DFT results

Formula & Symmetry & Theory & Remark & Formation energy [eV per atom] & observed \\
\hline
V4RhAu3 & I4/mmm & hybrid DFT (HSE06) & doubtful: a missing or small moment may come from starting with too little spin, or none & -0.06 & - \\
Y2GaGe & Amm2 & DFT (r2SCAN) & - & -0.93 & - \\
trigonal copper germanium selenide & P31m & revTPSS & doubtful: it includes the strain energy of another functional's geometry & -0.08 & Cu2GeSe3 (Cc): formation enthalpy -173.9 kJ/mol (powder, 298 K, EMF with a solid Cu+ electrolyte) \\
orthorhombic NiPt₃Co₄ & C222 & PET-OMat-S (machine-learned potential) & - & -0.06 & - \\
MgNb2Ni3 & P4/mmm & mBEEF & - & -0.17 & - \\
tetragonal Pd₄Zn₂GaSn & P4/mmm & r2SCAN+SOC & - & -0.53 & - \\
rhombohedral ordered Ba₀.₂₅Ca₀.₇₅Sn₂ & R32 & PET-MAD-S 1.6 (machine-learned potential) & - & -0.37 & - \\
Zn2SnSiSbAs3 & P1 & hybrid DFT (HSE06) & - & -0.21 & - \\
pyrite-type cadmium peroxide & - & PBEsol+D3(BJ) & - & -0.79 & - \\
infinite-layer barium cuprate & - & DFT (r2SCAN) & - & -1.80 & - \\
Ti3TaNb2Mo3Al3 & Cmm2 & TPSS & doubtful: it includes the strain energy of another functional's geometry & -0.29 & - \\
tetragonal Ti₄GaSi & I422 & optB86b-vdW & doubtful: it includes the strain energy of another functional's geometry & -0.50 & - \\
trigonal Sc₃TiSn₂N₂ & P3m1 & MS2 & - & -1.31 & - \\
tetragonal ScZr₃Sn₂ & P4̄m2 & vdW-DF-C09 & doubtful: it includes the strain energy of another functional's geometry & -0.49 & - \\
YV2Ga2 & I4/mmm & LAK & doubtful: it includes the strain energy of another functional's geometry & -0.33 & - \\
CuH4WNS4 & I-4 & SCAN+rVV10 & - & -0.52 & - \\
rhombohedral Lu₂ScBiO₆ & R3 & r2SCAN+rVV10 & - & -3.21 & - \\
cubic Co₂GaGe & Fm3̄m & TM & - & -0.32 & - \\
tetragonal Ti₂MoSi & P4₂/mmc & LAK & doubtful: it includes the strain energy of another functional's geometry & -0.36 & - \\
orthorhombic CsLuScF₇ & Amm2 & DFT (r2SCAN) & - & -4.10 & - \\
GeTi2SiSb2 & P-4m2 & r2SCAN+D3(BJ) & - & -0.51 & - \\
hexagonal ZrAuAl & P6̄m2 & MACE-MPA-0 (machine-learned potential) & - & -0.61 & - \\
monoclinic SnPbS₂ & Pm & r2SCAN+rVV10 & - & -0.64 & - \\
cubic CaCd₂In & Fm3̄m & DFT (PBEsol) & - & -0.29 & - \\
SrSn3O4 & P-62c & r2SCAN+D3(BJ)-ATM & - & -1.87 & - \\
monoclinic Zn₃BiClI₂ & Pm & DFT (PBEsol) & - & -0.45 & - \\
tetragonal CaYPd₂ & P4/mmm & hybrid DFT (HSE06) & - & -0.92 & - \\
trigonal CdBe₅S₅Se & P3m1 & r2SCAN-L & - & -0.99 & - \\
tetragonal germanium(IV) sulfide & I4/mcm & DFT (LDA) & - & -0.17 & GeS2 (phase not stated): formation enthalpy -125.4 kJ/mol (298 K) \\
orthorhombic ordered Ga₀.₇₅Al₀.₂₅As₀.₇₅Sb₀.₂₅ & Amm2 & hybrid DFT (HSE06) & - & -0.42 & - \\
rhombohedral ZnLa₂VO₆ & R3̄ & hybrid DFT (HSE06) & - & -2.92 & - \\
trigonal TaW₂N₃ & P31m & r2SCAN+SOC & - & -0.33 & - \\